First-principles data

According to PBEsol, K$_4$Na$_5$Lu$_9$O$_{18}$ (space group C2/m) has a formation energy of -2.82 eV atom⁻¹.

At the r²SCAN level, DyCoSi$_3$ (space group I4mm) shows a formation energy of -0.62 eV atom⁻¹.

At the r2SCAN+rVV10 level, LiSrCuSe$_2$ (space group Pnma) shows a formation energy of -1.39 eV atom⁻¹.

At the r²SCAN level, Sc$_6$Pt$_2$Be (space group P$\bar{6}$2m) shows a formation energy of -0.62 eV atom⁻¹.

According to r2SCAN+rVV10, Ag$_2$Hg$_2$Cd (space group P$\bar{3}$m1) has a formation energy of 0.01 eV atom⁻¹.

At the optB86b-vdW level, AuPS$_4$ (space group I$\bar{4}$) shows a formation energy of -0.04 eV atom⁻¹.

According to r²SCAN, ScGaO$_3$ (space group P6$_3$/mmc) has a formation energy of -2.96 eV atom⁻¹.

At the r2SCAN+rVV10 level, scandium oxide hydroxide (ScO(OH)) (space group Pnma) shows a formation energy of -2.85 eV atom⁻¹. In the lab, ScO(OH) (orthorhombic) shows a formation enthalpy of -1093.3 kJ/mol (298 K).

At the r2SCAN+rVV10 level, RbGeBr3 (space group Pna21) shows a formation energy of -1.19 eV atom⁻¹.

At the r²SCAN level, NaCa$_5$TaO$_8$ (space group Immm) shows a formation energy of -3.13 eV atom⁻¹.

At the r2SCAN+rVV10 level, BaNi2GeSi (space group Amm2) shows a formation energy of -0.56 eV atom⁻¹.

According to r2SCAN+rVV10, NaRh$_2$ZnAs (space group I4/mmm) has a formation energy of -0.51 eV atom⁻¹.

At the r2SCAN+rVV10 level, BaThI$_6$ (space group P$\bar{3}$1c) shows a formation energy of -1.60 eV atom⁻¹.

At the r²SCAN level, MgSn(BO$_3$)$_2$ (space group R$\bar{3}$) shows a formation energy of -2.52 eV atom⁻¹.

According to r²SCAN, Dy5Pd2In (space group P4/mmm) has a formation energy of -0.61 eV atom⁻¹.

According to r2SCAN+rVV10, Cd$_3$PCl$_3$ (space group P$\bar{3}$m1) has a formation energy of -0.97 eV atom⁻¹.

According to r²SCAN, post-perovskite sodium trifluorozincate has a formation energy of -2.76 eV atom⁻¹. When NaZnF3 (Pnma) is measured, the formation enthalpy is -1341 kJ/mol (powder, 298 K, quantitative DTA of the reaction NaF + ZnF2).

At the optB86b-vdW level, TlBiCl$_6$ (space group C2) shows a formation energy of -1.00 eV atom⁻¹.

According to r2SCAN+rVV10, LiBaIn$_2$I$_5$ (space group Cmc2$_1$) has a formation energy of -1.20 eV atom⁻¹.

At the PBEsol level, SrSi$_4$O$_9$ (space group P$\bar{6}$c2) shows a formation energy of -2.92 eV atom⁻¹.

At the r2SCAN+rVV10 level, indium oxide fluoride (InOF) (space group R$\bar{3}$m) shows a formation energy of -2.29 eV atom⁻¹.

At the r2SCAN+U level, potassium ferrate(V) (K$_3$FeO$_4$) (space group I$\bar{4}$2m) shows a formation energy of -1.43 eV atom⁻¹.

According to PBE, YRuB$_2$ (space group Pnma) has a formation energy of -0.60 eV atom⁻¹.

According to r²SCAN, Sr$_2$Mg(BO$_3$)$_2$ (space group C2/m) has a formation energy of -3.04 eV atom⁻¹.